Calculated properties

hexagonal MgS [P6_3mc] was studied in MACE-MPA-0 (machine-learned potential), where its V/N equals 23.2 Å³ per atom. Measurements on MgS (Fm-3m) find a volume of 17.61 Å³/atom (diffraction).

tetragonal Pd5GeP [P4/mmm] was studied in PET-OMAD-S (machine-learned potential), where its elastic tensor component C44 equals 57.20 GPa, its VRH Poisson's ratio equals 0.361, its polycrystalline P-wave velocity equals 4.942 km/s, its polycrystalline shear wave velocity equals 2.308 km/s and its elastic-constant Debye temperature T_D equals 316.8 K.